r2SCAN meta-GGA run on F2Mn (Fm-3m) finished: volume = 11.4 Å3/atom [expt.: F2Mn (P42/mnm): volume 13.10 Å³/atom (diffraction)]
HSE06 hybrid DFT run on ZrIrSb (F-43m) finished: computed band-gap energy = 2.10 eV [expt.: optical gap 1.9 eV (diffuse reflectance)]
r2SCAN meta-GGA run on O12SnV4 (P-1) finished: E_ST (electron) = 0.32 eV, self-trapped electron level depth = 0.90 eV, energy level below the CBM of an electron self-trapped on V = 0.90 eV
DFT (PBEsol) run on Ca3Hf8SrTe6Y2Zn3 (I4/mmm) finished: volume = 25.2 Å3/atom
r2SCAN meta-GGA run on BaAuSi (P213), (210) surface finished: E_surf = 0.70 J/m²
r2SCAN meta-GGA run on AlNdO3 (Imma) finished: ρ_calc = 6.87 g/cm³, E_hull (compound itself excluded from the hull) = -74 meV/atom [expt.: AlNdO3 (R-3c): density 7030 kg/m³]
r2SCAN meta-GGA run on Hf2N2Te (P21/m) finished: volume = 18.1 Å3/atom
r2SCAN+rVV10 run on CaCdPd2Sn4O12 (Pmmm) finished: shear modulus = 69 GPa, Young's modulus E = 185 GPa
r2SCAN+rVV10 run on In7P8Tl (Fmm2) finished: volume = 25.7 Å3/atom
r2SCAN+rVV10 run on AlBiO3 (R-3), (0001) slab finished: ionisation energy I at the semilocal level = 4.65 eV, semilocal EA = 1.39 eV
r2SCAN+rVV10 run on GeO32Ti12W2 (C2) finished: volume = 11.4 Å3/atom
r2SCAN meta-GGA run on InO6SbTi (P312) finished: volume = 11.7 Å3/atom
r2SCAN+rVV10 run on Al8Cl8O7 (Pmm2) finished: compression modulus = 50 GPa
r2SCAN+U run on Ir2Mo3O12 (R-3c) finished: magnetization M = 0.00 μ_B/atom
r2SCAN+U run on Ni2O12Pd5 (P2/m), (001) slab finished: E_ad for H2O adsorption = -1.72 eV
HSE06, as a correction to r2SCAN+rVV10 run on Cl6HfLi2 (P-31m), (10-10) slab finished: ionisation potential at the HSE06 level = 7.88 eV, electron affinity χ calculated with HSE06 = 2.82 eV
r2SCAN meta-GGA run on L12 NiAu3 (Pm-3m) finished: heat of formation = 0.12 eV per atom
r2SCAN meta-GGA run on C2IrLa (P41) finished: volume = 15.2 Å3/atom
r2SCAN+rVV10 run on AuHg2 (P63/mmc), (11-21) slab (remark: perhaps lowered by a distortion) finished: E_surf = 0.45 J/m²
GLLB-SC run on ZrSiO4 (I41/amd) finished: computed energy gap at the GLLB-SC level = 8.11 eV [expt.: band gap 7.1 eV (estimate from synchrotron-excited luminescence spectra)]
r2SCAN meta-GGA run on NSnZr2 (P63/mmc), neutral N vacancy defect finished: change in total cell magnetization due to one vacancy = 0.00 Bohr magnetons
r2SCAN+rVV10 run on CsN8Sc4Zr3 (P-6m2) finished: volume = 12.9 Å3/atom
r2SCAN meta-GGA run on La3N11Si6 (P4bm), neutral N vacancy defect, under nitrogen-rich conditions finished: ΔE_f = 4.66 eV
HSE06 hybrid DFT run on Mg4MnO5 (I4/m) finished: computed band-gap energy = 4.10 eV
r2SCAN+rVV10 run on Pb17BiTi6O36 (Cm) finished: volume = 15.3 Å3/atom
r2SCAN+rVV10 run on B4CuLi4 (P-3m1) finished: heat of formation = -0.07 eV per atom
HSE06+D3 run on As2GaK2Na (Ibam) finished: computed band-gap energy = 1.97 eV
r2SCAN+rVV10 run on GeP2Zn (P-4m2) finished: magnetization M = 0.00 μ_B/atom
r2SCAN+U run on B2MnO6Zr (R-3), (10-14) slab finished: E_surf = 0.95 J/m²
r2SCAN+rVV10 run on Cs2SrB3CN2 (C2) finished: volume = 27.3 Å3/atom
DD-r2SCANH with spin-orbit coupling run on BaO3Si (R-3m) finished: computed band-gap energy = 6.86 eV
r2SCAN+rVV10 run on Sc11Te16 (P2/m) finished: shear modulus = 30 GPa, Young's modulus E = 73 GPa